* USb in Pm-3m, P substituting for Sb, 1 in 16: DFT (r2SCAN) ΔE_sub -0.37 eV
* ScIrAu2 in P4/mmm, La substituting for Sc, 1 in 8: DFT (r2SCAN) ΔE_sub 1.21 eV
* LiCd2GaSe2S2 in Fmm2, no. 42: DFT (PBEsol) bulk modulus B 48 GPa
* LaCuIrGe2 in I-4m2, no. 119, Rh(Ir) center, 1 out of 5: AM05 (remark: doubtful: it includes the strain energy of another functional's geometry) ΔE_sub -0.39 eV
* Sc5Rh4Sn in P4/mmm, no. 123: SOGGA average DOS within approximately ±0.4 eV of the Fermi level 0.464 states/eV per atom
* (1 1 0) Sc4PdAg3 surface in P4/mmm, no. 123, d_slab = 11.8 Å: DFT (r2SCAN) surface formation energy 1.25 J/m^2
* Nb5Te4 in I4/m, no. 87, Mo(Nb) center (12-fold site), 1 out of 15: DFT (r2SCAN) (remark: doubtful: a reported test of magnetic order or of stability may not show what is said of it) ΔE_sub -0.29 eV
* SrCaRhGa in R3m, (11-20) surface, 4.3 Å film: DFT (r2SCAN) WF 2.64 eV
* (1 1 0) Ag7Cu3 surface in P4/mmm, no. 123, d_slab = 4.0 Å: optB88-vdW calculated band gap 0.00 eV
* Bi2Se3 in Cm, no. 8: SevenNet-0+D3(BJ) (machine-learned potential) bulk modulus B 43 GPa; vs observed: Bi2Se3 (rhombohedral tetradymite, R-3m): bulk modulus = 53 GPa (300 K, high-pressure powder XRD)
* Ba3SrMg8 in P3m1, no. 156, Ca(Ba) center (next to 3 Ba, 12 Mg and 1 Sr), 1 out of 9: hybrid DFT (HSE06) ΔE_sub 0.03 eV
* (1 0 0) In6PSb5 surface in C2, no. 5, d_slab = 6.8 Å: hybrid DFT (HSE06) E_vac − E_CBM 4.26 eV